At the DFT (PBEsol) level, TiTaRe2 [Pmmm, No. 47] shows a ΔE_f of -0.27 eV per atom.
According to DFT-LDA, Sc2CO [R-3m, No. 166] (remark: doubtful: it includes the strain energy of another functional's geometry) has a ΔE_f of -2.13 eV per atom.
Experiment gives Si3N4 (P63/m) a formation enthalpy of -828 kJ/mol (powder, 298.15 K, fluorine combustion calorimetry). According to DFT (PBEsol), β-Si3N4 [P63/m] (remark: doubtful: it includes the strain energy of another functional's geometry) has a ΔE_f of -1.26 eV per atom.
According to SevenNet-0 (machine-learned potential), InGaAl2O6 [R3, No. 146] has a ΔE_f of -2.35 eV per atom.
At the DFT (PBEsol) level, Hf3SnO8 [C222] shows a ΔE_f of -3.15 eV per atom.
According to r2SCAN meta-GGA, Ni4PtSi3 [R3, No. 146] has a ΔE_f of -0.41 eV per atom.
According to r2SCAN+D3(BJ), SnGe9 [Imm2, No. 44] (remark: doubtful: it includes the strain energy of another functional's geometry) has a ΔE_f of 0.02 eV per atom.
At the MACE-MPA-0 (machine-learned potential) level, Tl2BiAsSnS6 [P3, No. 143] shows a ΔE_f of -0.33 eV per atom.
Experimentally, Ag0.5Au0.5 (alloy, Fm-3m) has a formation enthalpy of -0.95 kcal/mol (solid solution). At the DFT (PBE) level, AgAu [R-3m, No. 166] (remark: doubtful: it includes the strain energy of another functional's geometry) shows a ΔE_f of -0.01 eV per atom.
At the DFT-LDA level, TiSi3O8 [R3m, No. 160] shows a ΔE_f of -3.14 eV per atom.
In experiments on WO2 (P21/c), the formation enthalpy is -587 kJ/mol, or -2.03 eV/atom. At the r2SCAN meta-GGA level, rutile WO2 shows a ΔE_f of -2.01 eV per atom.
At the DFT (PBE) level, PbTiCO [P3m1, No. 156] (remark: doubtful: it includes the strain energy of another functional's geometry) shows a ΔE_f of -0.48 eV per atom.